Calculations on the (001) face of Ga2Si2O7 (space group P2_1/c) with DFT-r2SCAN yield a surface energy per unit area of 0.94 J/m².
With DFT-HSE06, we obtain for RhLiGeO4 (space group Imma) an atomic volume of 10.3 Å³/atom.
With r2SCAN+rVV10, from the optical spectrum, we obtain for SnInSb (space group Pnma) a free-carrier plasma energy of 6.35 eV.
Calculations on MgMn2(PO4)2 (space group P-1) with DFT-HSE06 (remark: without scattering by spins) yield a phonon thermal conductivity along a at 300 K from the BTE with HSE06 force constants of 3.86 W m⁻¹ K⁻¹, a lattice thermal conductivity κb at 300 K from HSE06 BTE calculations of 3.98 W m⁻¹ K⁻¹, a κL,c (300 K, BTE, HSE06) of 3.22 W m⁻¹ K⁻¹, a directionally averaged lattice thermal conductivity κL of the isotopically pure crystal at 300 K from the HSE06 phonon BTE of 3.78 W m⁻¹ K⁻¹ and a κph at 300 K along the most thermally conductive direction, from the BTE at the HSE06 level of 4.71 W m⁻¹ K⁻¹.
With r2SCAN+D4, we obtain for gamma-GaSe (space group R3m) a compression modulus of 30 GPa. In experiments on GaSe (P-6m2), the bulk modulus is 34 GPa (give or take 2, by compression).
With r2SCAN+rVV10, we obtain for SnInAgSe4 (space group I-4) a compression modulus of 33 GPa.
With DFT-r2SCAN, we obtain for GaCo4Fe3 (space group R-3m) a theoretical band gap Eg of 0.00 eV.
Calculations on NbCsTe3 (space group P6_3mc) with r2SCAN+rVV10 yield a formation energy per atom of -0.77 eV per atom.
With r2SCAN+rVV10, we obtain for Tb3As2S (space group C2/m) a formation energy per atom of -2.05 eV per atom.
With DFT-r2SCAN, we obtain for Sr3Zr2O7 (space group Cmcm) a mass per unit volume of 5.21 g/cm³, a formation energy with respect to competing phases of 12 meV/atom and a cohesive energy (E_coh) of 6.53 eV per atom.
With r2SCAN+U with independent particles and r2SCAN+U's gap, we obtain for Fe4Cu3NdO12 (space group Im-3) a variation of the optical absorption onset with polarisation of 0.00 eV, an ε∞ (IPA) of 10.77, an optical absorption coefficient α at 589 nm of 24.96 per μm and a photovoltaic efficiency limit for an absorber thickness of 50 nm of 25.1 %.
Calculations on MnTl2Cl4 (space group I4/mmm) with Meep, on r2SCAN+rVV10 with the gap of HSE06 yield a wire-grid polarizer extinction ratio at 365 nm of 0.0 dB and a wire-grid transmission for the passed polarisation at 365 nm of 96 %.
Calculations on GaAgPd2 (space group P4/mmm) with DFT-r2SCAN yield an atomic volume of 15.2 Å³/atom.
With DFT-r2SCAN, we obtain for α-PbO2-type GeO2 (space group Pbcn) an atomic volume of 9.1 Å³/atom. Experiment gives GeO2 (P42/mnm) a volume of 9.23 Å³/atom (diffraction).
Calculations on GaCu2Te3 (space group Cc) with DFT-r2SCAN yield an atomic volume of 26.4 Å³/atom.
Calculations on Sn3Ru4Sc (space group I4/mmm) with derived from Eliashberg theory (on r2SCAN's linear response, with PBEsol's spin-orbit correction) yield a Jd (clean limit) of 0.00 MA/cm².
With DFT-r2SCAN, we obtain for B1 ScS a mass per unit volume of 3.61 g/cm³, a formation energy with respect to competing phases of 15 meV/atom and a DOS at the Fermi level of 0.51 per eV per atom. Experimentally, ScS (Fm-3m) has a density of 3.66 g/cm³ (NaCl type, 298 K).
With DFT-r2SCAN, we obtain for IrCdF6 (space group R-3) (remark: the magnetic order is undecided) a maximum local magnetic moment of 0.52 Bohr magnetons, a spontaneous magnetization of 0.10 T and an energy by which FM order is favored over the best competing order of 0.0 meV per magnetic atom.
With an optimally tuned hybrid with spin-orbit coupling, we obtain for Mg6Ge2Si (space group Immm) a theoretical band gap Eg of 0.51 eV.
With DFT-r2SCAN, we obtain for Al5O6(BO3) (space group Cmc21) an atomic volume of 10.9 Å³/atom. In the lab, it shows a volume of 10.91 Å³/atom (diffraction).
Calculations on the (112) face of NiNb4Ge (space group I422) (NM calculation) with DFT-r2SCAN yield a surface energy per unit area of 2.40 J/m².
With DFT-r2SCAN, we obtain for Ag2LaSi2 (space group I4/mmm) a formation energy per atom of -0.49 eV per atom.
Calculations on Sn2Te3 (space group Pnma) (temperature: 300) with Boltzmann equation in the hybrid HSE06+D3 (remark: without scattering by electrons) yield an average κL at 300 K (HSE06, BTE) of 0.83 W m⁻¹ K⁻¹, a HSE06 lattice thermal conductivity along the least conductive direction at 300 K of 0.368 W m⁻¹ K⁻¹ and a κL,max/κL,min at 300 K (HSE06, BTE) of 4.47.
Calculations on the (010) face of Cu3Ni (space group Cmmm) with DFT-r2SCAN yield a surface energy per unit area of 1.67 J/m².